{"compound": "hexagonal BN", "system": "-0.8% uniaxial strain along [0001]", "method": "rev-vdW-DF2", "lattice parameter along the a axis [Å]": 2.510, "cell length c [Å]": 6.495, "calculated density [g/cm3]": 2.326, "mean nearest-neighbor separation [Å]": 1.449, "shortest N–neighbor distance in the first coordination shell [Å]": 1.449, "first-shell N bond distance (max.) [Å]": 1.449, "experimental value": "unstrained BN (hexagonal, P63/mmc): a = 2.502, c = 6.617 Å; unstrained BN (layered, graphite-like, P63/mmc): density 2.25 g/cm³"}
{"compound": "CaIrO3", "space_group": "Cmcm", "system": "at 8 GPa", "method": "DFT-PBE", "remark": "doubtful", "density of electronic states g(E) within roughly 0.2 eV on either side of the Fermi level [states/eV per atom]": 0.576, "largest atomic spin magnetic moment [Bohr magnetons]": 0.315}
{"compound": "ZnSnO2", "space_group": "P4/nmm", "method": "DFT (LDA)", "cell volume per atom [Å³ per atom]": 14}
{"compound": "Ge3N4", "space_group": "I-43d", "method": "DFT-PBE", "formation energy [eV per atom]": 0.1, "experimental value": "Ge3N4 (phase not stated): formation enthalpy -15.7 kcal/mol (298 K)"}
{"compound": "Al6PAs3Sb2", "space_group": "Pmm2", "method": "DFT-r2SCAN", "computed direct band gap [eV]": 1.125}
{"compound": "RhCuAl4", "space_group": "P4/mmm", "method": "MACE-MPA-0 (machine-learned potential)", "cell volume per atom [Å³ per atom]": 17}
{"compound": "ReSSe", "space_group": "P3m1", "method": "PBE+D3(BJ)", "formation energy [eV per atom]": -0.2}
{"compound": "PtSe2", "system": "ultrathin sheet, -0.75% biaxial strain in its plane", "method": "DFT-PBEsol", "energy difference ΔE with respect to the unstrained lattice [meV/atom]": 1.605, "average in-plane stress σ_2D (+ tensile, − compressive) [N/m]": -0.727}
{"compound": "wurtzite GaN", "system": "at 16 GPa", "method": "DFT (LDA)", "cell volume per atom [Å³ per atom]": 10, "experimental value": "GaN (P63mc) at ambient pressure: volume 11.52 Å³/atom (diffraction)"}
{"compound": "tetragonal Mo5Si3", "space_group": "I4/mcm", "method": "DFT-PBE", "calculated density [g/cm3]": 8.135, "mean nearest-neighbor separation [Å]": 2.519, "lattice parameter along the a axis [Å]": 9.675, "cell length c [Å]": 4.919, "mean distance d_avg of the 10 nearest atoms from the Si site [Å]": 2.638, "experimental value": "density 8.24 g/cm³ (tetragonal), a = 9.642, c = 4.905 Å (W5Si3 type)"}
{"compound": "cubic BaZrO3", "space_group": "Pm-3m", "system": "+2.4% uniaxial strain along [111], other dimensions held", "method": "PET-MAD-S 1.6 (machine-learned potential)", "remark": "without LO-TO splitting", "ω_max(Γ) [cm-1]": 466, "experimental value": "unstrained BaZrO3 (cubic perovskite, Pm-3m): highest zone-centre phonon 520 cm⁻¹ (ceramic, IR spectroscopy)"}
{"compound": "ScSb3Se4Te2", "space_group": "R3m", "method": "MACE-MPA-0+D3(BJ) (machine-learned potential)", "remark": "without LO-TO splitting", "ω_max(Γ) [cm-1]": 254}